Computed values

formula, symmetry, system, theory, remark, calculated energy band gap [eV], expt.
In2Ag2GeSe6, Cc, -, HSE06 hybrid DFT, -, 1.4, "band gap = 1.55 eV (300 K, optical absorption edge)"
SrBaO2, I41/amd, -, HSE06 hybrid DFT, -, 3.8, -
Ga3Ta2Zr3, P63/mcm, -, r2SCAN meta-GGA, -, 0.0, -
Cu2ZnSiSe4, I-42m, -, DD-r²SCANH with spin-orbit coupling, -, 1.5, "Cu2ZnSiSe4 (wurtz-stannite, Pmn21): band gap = 2.2 eV (300 K, indirect)"
SnAg4, I4/m, -, r2SCAN meta-GGA, -, 0.0, -
Sm2GeB2O8, Pbcn, -, r2SCAN meta-GGA, 4f levels left out, 5.5, -
Ba4GeSiSe8, Pmc21, -, r²SCAN+rVV10, -, 1.9, -
AlCl3, C2/m, -, HSE06 hybrid DFT, -, 6.6, -
HgRbSbSe3, P21/c, -, r²SCAN+rVV10, -, 1.3, "optical gap = 1.7 eV (roughly, at an unstated temperature, by diffuse reflectance)"
C49-TiSi2, -, -, DFT (PBEsol), -, 0.0, "band gap = 0 eV (C49, metallic, no gap)"
SnGa4O8, C2/m, -, HSE06 hybrid DFT, -, 4.0, -
AlY24La7O48, R-3, -, HSE06 hybrid DFT, -, 5.2, -
Li2Si2O5, Ccc2, -, HSE06 hybrid DFT, -, 7.1, -
SnSr2O4, P42/ncm, -, HSE06 hybrid DFT, -, 4.6, "SnSr2O4 (Cmce): optical gap = 4.6 eV (roughly, at an unstated temperature, by optical absorption)"
rhombohedral LaOF, R-3m, -, HSE06 hybrid DFT, -, 5.9, -
Sn13Ba3O16, P-6, nonmagnetic calculation, r²SCANh, -, 2.6, -